{"compound": "lanthanum zirconate pyrochlore", "method": "HSE06 hybrid DFT", "ΔEf [eV/atom]": -3.65, "measured": "formation enthalpy = -4102 kJ/mol, or -3.865 eV/atom (powder, 298 K, high-temperature oxide melt drop solution calorimetry)"}
{"compound": "Au2 Ti1", "space_group": "I4/mmm", "method": "GGA-PBEsol", "ΔEf [eV/atom]": -0.49}
{"compound": "CeWO4Cl", "space_group": "Pc", "method": "BLYP", "ΔEf [eV/atom]": -2.74}
{"compound": "tetragonal Mn2B", "space_group": "I4/mcm", "method": "r2SCAN meta-GGA", "ΔEf [eV/atom]": -0.27, "measured": "formation enthalpy = -91.6 kJ/mol, or -0.316 eV/atom (tetragonal, 298 K)"}
{"compound": "zircon-type ytterbium orthovanadate", "method": "revPBE", "ΔEf [eV/atom]": -2.58}
{"compound": "LaAu", "space_group": "Pnma", "method": "DFT-LDA", "ΔEf [eV/atom]": -0.80}
{"compound": "hexagonal Pd2Ge", "space_group": "P-62m", "method": "RPBE", "ΔEf [eV/atom]": -0.51}
{"compound": "bismuth copper oxyselenide (BiCuOSe)", "space_group": "P4/nmm", "method": "vdW-DF2", "ΔEf [eV/atom]": -0.69}
{"compound": "Ba1 I4 O12 Pd1", "space_group": "P1", "method": "optB88-vdW", "ΔEf [eV/atom]": -0.83}
{"compound": "potassium tantalate (KTaO3)", "space_group": "Pm-3m", "method": "vdW-DF2", "ΔEf [eV/atom]": -3.03, "measured": "formation enthalpy = -1408 kJ/mol (perovskite, powder, calorimetry)"}
{"compound": "Cu2 O2 Sr1", "space_group": "I41/amd", "method": "GGA-PBE", "ΔEf [eV/atom]": -1.37}
{"compound": "Nb3Ir", "space_group": "Pm-3n", "method": "SCAN", "ΔEf [eV/atom]": -0.56}
{"compound": "KEuGeS4", "space_group": "P21", "method": "B3LYP", "ΔEf [eV/atom]": -1.24}
{"compound": "Ge1 Na2 S4 Sr1", "space_group": "R3c", "method": "r2SCAN meta-GGA", "ΔEf [eV/atom]": -1.38}
{"compound": "Be3Mn4Si3O12S", "space_group": "P-43n", "method": "r2SCAN+rVV10", "ΔEf [eV/atom]": -2.63}
{"compound": "IrGe", "space_group": "Pnma", "method": "LAK", "ΔEf [eV/atom]": -0.33, "measured": "formation enthalpy = -66.21 kJ/mol (direct synthesis calorimetry)"}
{"compound": "vysotskite (palladium sulfide)", "method": "r2SCAN-L", "ΔEf [eV/atom]": -0.44, "measured": "formation enthalpy = -75 kJ/mol"}
{"compound": "magnesium thiogallate (MgGa2S4)", "space_group": "C2/c", "method": "r2SCANh", "ΔEf [eV/atom]": -1.11}
{"compound": "NaLuS2", "space_group": "R-3m", "method": "vdW-DF3-opt2", "ΔEf [eV/atom]": -1.92}
{"compound": "cadmium telluromolybdate (CdMoTeO6)", "space_group": "P-421m", "method": "rVV10", "ΔEf [eV/atom]": -1.67}
{"compound": "C15 ZrMo2", "method": "HSE06+D3", "ΔEf [eV/atom]": -0.10, "measured": "formation enthalpy = -17.4 kJ/mol (powder, high-temperature direct synthesis calorimetry)"}
{"compound": "rock-salt barium telluride", "method": "vdW-DF-cx", "ΔEf [eV/atom]": -1.83, "measured": "formation enthalpy = -266 kJ/mol (NaCl type (B1), 298 K)"}
{"compound": "B6O", "space_group": "R-3m", "method": "revPBE+D3", "ΔEf [eV/atom]": -0.67}
{"compound": "gamma-InSe", "space_group": "R3m", "method": "rVV10", "ΔEf [eV/atom]": -0.48, "measured": "formation enthalpy = -118 kJ/mol (rhombohedral, 298 K)"}
{"compound": "Ba3 Se7 Th1", "space_group": "Imm2", "method": "HSE06, corrected for spin-orbit coupling", "ΔEf [eV/atom]": -1.85}
{"compound": "W10O29", "space_group": "P2/m", "method": "optB86b-vdW", "ΔEf [eV/atom]": -2.28, "measured": "formation enthalpy = -16200 kJ/mol for W20O58, or -2.15 eV/atom (monoclinic)"}
{"compound": "L12 FeNi3", "space_group": "Pm-3m", "method": "DFT-LDA", "ΔEf [eV/atom]": -0.03}
{"compound": "lead sesquioxide (Pb2O3)", "space_group": "P21/c", "method": "RPBE", "ΔEf [eV/atom]": -0.81, "measured": "formation enthalpy = -491.7 kJ/mol (298 K)"}
{"compound": "trigonal magnesium bismuthide", "method": "r2SCAN+rVV10, corrected for spin-orbit coupling", "ΔEf [eV/atom]": -0.28, "measured": "formation enthalpy = -126.8 kJ/mol"}
{"compound": "triclinic silver dimolybdate", "method": "GGA-PBEsol", "ΔEf [eV/atom]": -1.46}
{"compound": "Pt1 Te1", "space_group": "R-3m", "method": "rev-vdW-DF2", "ΔEf [eV/atom]": -0.32}
{"compound": "CeSi", "space_group": "Pnma", "method": "optB86b-vdW", "ΔEf [eV/atom]": -0.62}